We ran band alignment (HSE06, as a correction to r2SCAN) on the (110) surface of Sr2ScTaSi2O10 (space group P-1) (against: GaN) and found that its ΔEc relative to GaN (HSE06) is 1.11 eV, its HSE06 hole injection barrier from GaN is 1.25 eV and its HSE06 limiting barrier height from GaN at the most stable surface is 1.11 eV. When Ca18Mg5PtO24 (space group P1) is calculated with PBE0, the volume is 13.0 A^3/atom. When chalcopyrite InAlAs2 (space group I-42d) is calculated with HSE06 with spin-orbit coupling where it matters, at 300 K, the HSE06 hole DOS mass is 0.65 m_0. We ran r²SCAN on NaTi2O2N (space group P-3m1) and found that its ΔHf is -2.49 eV per atom. We ran r²SCAN on SrIr2O6 (space group P-31m) and found that its density is 7.46 g cm⁻³, its formation energy with respect to competing phases is 13 meV atom⁻¹ and its cohesive energy Ec is 5.08 eV per atom. We ran a learned potential, on slabs that it relaxed and DFT didn't on Sn6Nb5Se16 (space group C2) and found that its ⟨γ⟩_Wulff (MLIP-relaxed slabs, not DFT-relaxed) is 0.51 J m⁻², its area fraction of the dominant facet family in the Wulff shape (MLIP-relaxed slabs, no DFT relaxation) is 51 %, its flatness of the equilibrium crystal shape from slabs relaxed with a machine-learning potential rather than DFT is 2.45, its equilibrium morphology elongation (slabs optimised with an ML potential, not with DFT) is 1.12 and its sphericity Ψ of the Wulff construction from slabs optimized with a machine-learned interatomic potential and not with DFT is 0.81. When a (10-10) slab of Ba3SnO (space group P6_3/mmc) is calculated with r2SCAN+rVV10, the surface formation energy is 0.71 J m⁻². When RbHf12B16Bi7 (space group P3m1) is calculated with r2SCAN+rVV10, the density is 10.65 g cm⁻³, the cohesive energy Ec is 6.32 eV per atom and the electronic DOS g(EF) is 0.18 per eV per atom. When CaNiP2O7 (space group P-1) is calculated with r2SCAN+U, the volume is 11.3 A^3/atom. Measurements on CaNiP2O7 (P-1) find a volume of 11.32 Å³/atom (diffraction). When Ni2PdGe2 (space group Cmcm) is calculated with r²SCAN, the volume is 14.6 A^3/atom. We ran r2SCAN+rVV10 on AgMg2AlTe4 (space group I-42m) and found that its ΔHf is -0.71 eV per atom. We ran r2SCAN+rVV10 on Ca3AlAs3 (space group Pnma) and found that its volume is 24.3 A^3/atom. We ran HSE06 on Ga2SeS (space group P63mc) and found that its calculated direct band gap is 2.25 eV and its calculated E_gap with SO coupling is 2.09 eV. When nickel trialuminide (space group C2/m) is calculated with r²SCAN, the modulus of rigidity (G) is 71 GPa and the elastic modulus is 177 GPa. In experiments on NiAl3 (Pnma), the Young's modulus is 143 GPa. We ran r²SCAN on Hf2Ta6N9 (space group P-6m2) and found that its density is 13.12 g cm⁻³, its cohesive energy Ec is 7.30 eV per atom and its electronic DOS g(EF) is 0.121 per eV per atom. We ran r²SCAN on W2Co (space group P4_2/mnm) and found that its K0 is 283 GPa.